{"compound": "HfZrNi₂Si₄", "space_group": "Pm, no. 6", "system": "+0.75% (001) biaxial strain", "method": "DFT (PBE)", "electronic DOS in a window of about ±0.2 eV centered on the Fermi energy [states/eV per atom]": 0.293}
{"compound": "tetragonal platinum monosulfide", "system": "biaxially strained by +3% in the (100) plane, cell otherwise fixed", "method": "DFT (PBEsol)", "strain-induced change in total energy [meV atom⁻¹]": 38.04, "⟨σ_∥⟩ (tension positive) [GPa]": 10.36}
{"compound": "2H-carborundum", "system": "-0.75% (0001) biaxial strain", "experiment": "unstrained SiC (P63mc): volume = 10.34 Å³/atom (diffraction)", "method": "r2SCAN meta-GGA", "V/N [Å3/atom]": 10.2}
{"compound": "WMo3O12", "space_group": "Pm", "system": "-1.5% biaxial strain in the (001) plane", "method": "DFT (PBE)", "directionally averaged hole effective mass (harmonic mean) [mₑ]": 1.720}
{"compound": "BaSr2Ti3O9", "space_group": "P-3m1", "system": "+1% biaxial strain in the (11-20) plane", "method": "rigid-ion Morse (force field)", "V/N [Å3/atom]": 12.5}
{"compound": "vanadium(IV) oxide", "space_group": "Pmc2₁, no. 26", "experiment": "VO2 (P21/c): volume = 9.79 Å³/atom (diffraction)", "method": "PET-OMat-S (machine-learned potential)", "remark": "not the ground state", "V/N [Å3/atom]": 11.3}
{"compound": "demicheleite-(Cl) (bismuth sulfide chloride)", "space_group": "Pnma, no. 62", "system": "+1.5% (001) biaxial strain", "experiment": "unstrained BiSCl (Pnma): band gap = 1.89 eV (experimental value quoted from Springer Materials)", "method": "DFT (PBE)", "calculated lowest direct band-gap energy E_dir [eV]": 1.807}
{"compound": "CdSnO₂", "space_group": "P6̄m2, no. 187", "method": "DFT-LDA", "electronic DOS in a window of about ±0.2 eV centered on the Fermi energy [states/eV per atom]": 0.227}
{"compound": "Th₅Sb₃", "space_group": "P6₃/mcm, no. 193", "method": "DFT (PBEsol)", "V/N [Å3/atom]": 29.4}
{"compound": "MnTe", "space_group": "P63/mmc", "system": "+1.5% shear strain between [0001] and [1-100]", "experiment": "unstrained MnTe (hexagonal, P63/mmc): optical gap = 1.25 eV (300 K, optical absorption and reflection)", "method": "DFT (PBEsol)", "calculated band gap E_g [eV]": 0.00}
{"compound": "MgZnSnSe4", "space_group": "I-4", "system": "+2.25% shear strain between [001] and [100]", "method": "DFT (PBEsol)", "directionally averaged hole effective mass (harmonic mean) [mₑ]": 0.360, "strain-induced change in total energy [meV atom⁻¹]": 1.041, "shear component of the stress tensor [GPa]": 0.560}
{"compound": "hexagonal lanthanum oxysulphide", "space_group": "P3̄m1, no. 164", "system": "-1.2% (101̄0) biaxial strain", "experiment": "unstrained La2O2S (P-3m1): electronic permittivity = 4.67; unstrained La2O2S (hexagonal, P-3m1): refractive index = 2.2 (single crystal)", "method": "DFT (PBEsol)", "lowest optical-branch frequency at the BZ center (negative for an imaginary mode) [1/cm]": 107.9, "average ε_∞": 5.405, "n_avg (long-wavelength limit, mean over directions)": 2.325}